{"compound": "L10 CuPd", "method": "RPA@r2SCAN", "formation energy from the elements [eV/atom]": -0.16, "observed": "CuPd (Pm-3m): formation enthalpy = -25.3 kJ/mol"}
{"compound": "Ga2AuCu3Ca4", "space_group": "No. 8", "system": "+1% biaxial strain in the (001) plane", "method": "PBEsol", "volume per atom [Å^3/atom]": 20.9}
{"compound": "zincblende BeS", "space_group": "No. 216", "system": "-2% biaxial strain in the (110) plane", "method": "GW (G0W0 from PBEsol)", "computed bandgap [eV]": 4.13, "observed": "unstrained BeS (F-43m): band gap = 5.5 eV"}
{"compound": "Ni5Fe", "space_group": "No. 123", "method": "PBEsol+DMFT", "maximum PM-phase persistent d-shell moment [μ_B]": 2.286, "instantaneous d-shell moment (maximum over sites) [μ_B]": 2.636}
{"compound": "ordered Sn0.25Si0.75", "space_group": "No. 156", "system": "on the lattice of GeSi3", "method": "PBEsol", "computed bandgap [eV]": 0.00}
{"compound": "V2TiTa3C6", "space_group": "No. 99", "method": "PET-OMat-S (machine-learned potential)", "compression modulus [GPa]": 292}
{"compound": "Mg3NSb", "space_group": "No. 221", "method": "r²SCAN", "computed min. direct gap [eV]": 1.323, "observed": "Mg3NSb (Pm-3m): smallest direct gap = 1.3 eV (film, 295 K, optical absorption onset)"}
{"compound": "HfMnN2", "space_group": "No. 156", "method": "PBEsol", "single-crystal elastic constant C13 [GPa]": 194.2, "single-crystal elastic constant C33 [GPa]": 449.5, "single-crystal elastic constant C44 [GPa]": 70.00, "Poisson's ratio (Hill)": 0.343, "polycrystalline longitudinal sound velocity [km s⁻¹]": 6.213, "speed of sound (shear waves, polycrystal) [km s⁻¹]": 3.040}
{"compound": "Sn3Si6C", "space_group": "No. 44", "method": "rev-vdW-DF2", "density of electronic states g(E) within roughly 0.2 eV on either side of the Fermi level [states/eV per atom]": 0.127}
{"compound": "ordered BCl1.5I1.5", "space_group": "No. 6", "method": "LDA", "remark": "doubtful", "directionally averaged hole effective mass (harmonic mean) [mₑ]": 1.745}
{"compound": "AlPd2Y", "space_group": "No. 194", "method": "vdW-DF-cx", "density of electronic states g(E) within roughly 0.2 eV on either side of the Fermi level [states/eV per atom]": 0.547}
{"compound": "CaHe2SnF6", "space_group": "No. 225", "method": "r²SCAN", "density [g/cm³]": 3.109, "nearest-neighbor distance averaged over all atoms [Å]": 2.200, "lattice constant a [Å]": 8.434, "average distance from the Sn site to its 6 nearest neighbors [Å]": 1.969}
{"compound": "pyrochlore-type In2Si2O7", "method": "PBEsol", "volume per atom [Å^3/atom]": 9.6, "observed": "In2Si2O7 (C2/m): volume = 11.89 Å³/atom (300 K, diffraction)"}
{"compound": "In2Rh", "space_group": "No. 123", "method": "r²SCAN", "formation energy from the elements [eV/atom]": -0.42}
{"compound": "NbNaO2", "space_group": "No. 194", "method": "PBEsol", "compression modulus [GPa]": 153}
{"compound": "ZnBaOS", "space_group": "No. 186", "method": "evGW0@r2SCAN", "computed min. direct gap [eV]": 4.102}
{"compound": "SnGaAlI6", "space_group": "No. 146", "method": "SCAN+rVV10", "volume per atom [Å^3/atom]": 40.6}
{"compound": "ordered IrNiGe0.5Si0.5", "space_group": "No. 99", "method": "MACE-MPA-0 (machine-learned potential)", "remark": "without LO-TO splitting", "top zone-centre optical mode [cm⁻¹]": 375}
{"compound": "NiCo2Zr2", "space_group": "No. 71", "method": "PBEsol", "density of electronic states g(E) within roughly 0.2 eV on either side of the Fermi level [states/eV per atom]": 1.158, "polycrystalline shear modulus in the Voigt-Reuss-Hill approximation [GPa]": 35.58, "polycrystalline Young's modulus (Hill) [GPa]": 100.0, "Poisson's ratio (Hill)": 0.405, "polycrystalline longitudinal sound velocity [km s⁻¹]": 5.234, "speed of sound (shear waves, polycrystal) [km s⁻¹]": 2.088}
{"compound": "Mn2Ga2S5", "space_group": "P-3m1", "method": "rVV10", "remark": "not the ground state", "magnetic moment per atom [μB per atom]": 1.04}
{"compound": "AgIrTi4", "space_group": "No. 123", "system": "at 2 GPa", "method": "r2SCAN+SOC", "density of electronic states g(E) within roughly 0.2 eV on either side of the Fermi level [states/eV per atom]": 0.485}
{"compound": "MgZn3O2S2", "space_group": "C2", "method": "MACE-MPA-0 (machine-learned potential)", "polycrystalline shear modulus in the Voigt-Reuss-Hill approximation [GPa]": 29.74, "polycrystalline Young's modulus (Hill) [GPa]": 79.42, "highest Γ-point phonon frequency of the simulation cell [cm⁻¹]": 445.7, "ΔH_mix relative to Zn2OS (I-42d) and Mg2OS (I-42d) [meV/atom]": -5.081, "Poisson's ratio (Hill)": 0.335, "polycrystalline longitudinal sound velocity [km s⁻¹]": 5.412}
{"compound": "Ru3Ta5", "space_group": "No. 65", "method": "r²SCAN", "density of electronic states g(E) within roughly 0.2 eV on either side of the Fermi level [states/eV per atom]": 0.556}
{"compound": "α-GeSe", "space_group": "Pnma", "method": "r2SCAN+rVV10", "longest Se bond length in the first coordination shell [Å]": 2.560}